Computed values

- Bi2 Pb1 Te4, 2D sheet: GGA-PBE conduction band minimum below the vacuum level 4.4 eV
- alpha-NaFeO$_2$ (11$\bar{2}$0) surface, 4.6 Å film: r²SCAN (remark: not the ground state) conduction band minimum below the vacuum level 3.5 eV
- GaP, (11-20) film, about 8 Å thick, with N for the outermost P: GGA-PBEsol calculated bandgap 0.9 eV
- 1T'-MoTe$_2$: PBE+D3(BJ) heat of formation -0.2 eV per atom [observed: formation enthalpy -84 kJ/mol (powder, 298.15 K, quoted from O'Hare and Hope)]
- NaCl-type CdS, zinc dopant on a cadmium site (Zn$_{Cd}$), 1 in 16: HSE06@PBE calculated largest energy gap near the Fermi level 1.097 eV, calculated energy of the lowest unoccupied state relative to the highest occupied state 1.097 eV [observed: undoped CdS (P63mc): band gap 2.42 eV (bulk)]
- B2 CsBr, neutral vacancy on the cesium sublattice (V$_{Cs}$), 32-atom cell: GGA-PBEsol mean outward relaxation of the nearest neighbours around the defect 0.113 Å, maximum atomic displacement in the host lattice 0.209 Å
- ordered K$_{0.5}$Na$_{0.5}$I (R$\bar{3}$m): PET-MAD-S 1.6 (machine-learned potential) atomic volume 38 Å³ per atom
- BaHfS3 (P3m1), (11-20) surface, 8.9 Å film: GGA-PBEsol conduction band minimum below the vacuum level 2.5 eV